Measurements on unstrained Li3PO4 (Pmn21) find a refractive index of 1.558 (at 589 nm, middle principal value, optical mineralogy). When Li₃PO₄ (space group Pmn2₁) (with the lattice vectors of Li₃VO₄) is calculated with DFT-r2SCAN, the lowest zone-center optical phonon frequency (negative if imaginary) is 154.5 cm^-1, the ε∞ (isotropic average) is 2.387 and the static refractive index n(0) averaged over directions is 1.545.